## zinc-blende CdS
r²SCAN+D3(BJ) results
volume: 24.9 Å³ per atom
observed: volume 24.81 Å³/atom (diffraction)

## Zn$_4$CdS$_5$ [R3m], using the CdZn$_4$Se$_5$ cell parameters
PBEsol results
remark: without LO-TO splitting
highest zone-center phonon frequency: 283 cm⁻¹

## chalcopyrite CuBSe$_2$, (100)-plane biaxial strain: -1.5%
PET-OMat-S (machine-learned potential) results
volume: 16.9 Å³ per atom

## Cu$_2$LuLaO$_2$Se$_2$ [P4mm]
r²SCAN results
lowest optical phonon at the zone centre (negative if imaginary): 47.97 cm⁻¹
mean electronic relative permittivity: 7.304
long-wavelength refractive index (mean over directions): 2.703

## Cr$_{10}$WRe [C2/m]
TM results
remark: doubtful: the run may have ended in a false, metastable or unconverged electronic or spin state
net magnetic moment: 0.00 μB per atom

## BaPdAsO6 [P312]
rev-vdW-DF2 results
volume: 14.5 Å³ per atom

## CrBa$_2$SbO$_6$ [Fm$\bar{3}$m], +1.5% biaxial strain parallel to (111), zero out-of-plane strain
TASK results
calculated band gap: 0.66 eV

## In$_3$Zn$_3$Co$_3$Zr$_2$Hf [Imm2], (001)-plane biaxial strain: +0.5%
r²SCAN+SOC results
energy relative to the unstrained cell: 0.268 meV/atom
mean in-plane stress, positive in tension: 0.542 GPa

## CdK$_2$SiS$_4$ [C2]
PBEsol results
remark: doubtful: it relaxed to a cell whose proportions differ from the given one's by over 8%
lowest optical phonon at the zone centre (negative if imaginary): 58.31 cm⁻¹
mean electronic relative permittivity: 4.435
long-wavelength refractive index (mean over directions): 2.106

## In2Ga3As4Sb [I-4m2]
PBEsol results
bulk modulus: 59 GPa

## wurtzite CdSe [P63mc], +0.5% biaxial strain in the (10-10) plane
PET-OMat-S (machine-learned potential) results
energy relative to the unstrained cell: 0.322 meV/atom
mean in-plane stress, positive in tension: 0.340 GPa

## Li4SrSb2 [R-3m], +1.5% shear strain between [1-100] and [0001]
HSE06 results
mean distance to the nearest neighbour: 2.854 Å
shortest distance from Sb to its first shell of neighbours: 2.723 Å
longest distance from Sb to its first shell of neighbours: 3.019 Å

## Sr$_3$AsP [Pmmn]
TPSS results
remark: doubtful: it includes the strain energy of another functional's geometry
formation energy: -1.14 eV per atom

## AlMn$_3$V$_2$ [Cmmm]
PET-OMat-S (machine-learned potential) results
remark: without LO-TO splitting
highest zone-center phonon frequency: 402 cm⁻¹

## Al$_2$ZnNiEu [I4mm]
HISS results
remark: without LO-TO splitting
highest zone-center phonon frequency: 297 cm⁻¹

## AgLa$_2$Si [Fm$\bar{3}$m]
PBEsol results
elastic Debye temperature: 195.8 K

## V$_2$CaO$_6$ [C2/m], -4.5% biaxial strain parallel to (001), zero out-of-plane strain
HSE06 results
calculated smallest direct gap: 4.602 eV

## Al$_2$Cs$_2$As$_2$S [C2/m]
HSE06 results
calculated band gap: 2.28 eV

## LaPtIn3 [I4mm]
BEEF-vdW results
volume: 25.9 Å³ per atom

## Ga2PSb [I-42d]
SCAN+rVV10 results
volume: 23.9 Å³ per atom

## TaRu2Al3 [P4mm]
rSCAN results
remark: doubtful: it includes the strain energy of another functional's geometry
formation energy: -0.61 eV per atom

## Mo$_3$W$_3$Ag$_2$O$_{16}$ [C2]
LDA results
calculated band gap: 0.00 eV

## Ge2Si [P3m1], -2.25% biaxial strain in the (0001) plane
PBEsol on HSE06 bands + spin-orbit coupling results
remark: doubtful
electron mobility at 300 K (mean over directions): 564.8 cm²/(V s)
electron mobility at 300 K (in the strained plane, on average): 482.7 cm²/(V s)
electron mobility at 300 K (normal to the strained plane): 729.1 cm²/(V s)

## TaAlB [Cmcm], on the lattice of MoAlB
r²SCAN results
electron-phonon coupling constant λ: 0.366
electrons' mean free path at 300 K: 10.31 nm

## D019 Mn$_3$Ge
HISS results
calculated band gap: 0.00 eV
observed: Mn3Ge (phase not stated): band gap 0 eV (a metal, no gap)

## WLu$_3$Y$_3$O$_{12}$ [R3]
r²SCAN results
density: 7.770 g/cm³
mean distance to the nearest neighbour: 2.078 Å
lattice constant a: 9.680 Å
lattice constant c: 9.222 Å
mean distance from Y to its 7 nearest neighbours: 2.340 Å
mean distance from Lu to its 7 nearest neighbours: 2.311 Å

## Hf4InB2P [P-6m2]
MACE-MPA-0 (machine-learned potential) results
volume: 17.7 Å³ per atom

## ZrCa$_6$Se$_8$ [Fm$\bar{3}$m]
PET-OMat-S (machine-learned potential) results
shear modulus (Hill average): 27.83 GPa
Young's modulus (Hill average): 68.11 GPa
elastic constant C11: 88.41 GPa
elastic constant C12: 17.41 GPa
elastic constant C44: 23.63 GPa
Poisson's ratio (Hill average): 0.224

## MoV [Cmm2]
PET-OMAD-S (machine-learned potential) results
volume: 14.1 Å³ per atom

## Al$_2$InAs$_2$Sb [Pm]
MACE-MPA-0 (machine-learned potential) results
shear modulus (Hill average): 24.41 GPa
Young's modulus (Hill average): 64.05 GPa
Poisson's ratio (Hill average): 0.312
Vickers hardness (empirical estimate): 3.686 GPa
longitudinal speed of sound in a polycrystal: 4.451 km/s
transverse speed of sound in a polycrystal: 2.326 km/s

## B-Ta$_2$O$_5$ [C2/c]
r²SCAN results
lowest optical phonon at the zone centre (negative if imaginary): 85.35 cm⁻¹
mean electronic relative permittivity: 5.133
long-wavelength refractive index (mean over directions): 2.266
observed: Ta2O5 (phase not stated): electronic permittivity 4.84 (refractive index squared), refractive index 2.28 (at 400 nm)

## ZnSr$_2$O$_2$Br$_2$ [C2/m]
DD-RSH-CAM results
calculated band gap: 6.54 eV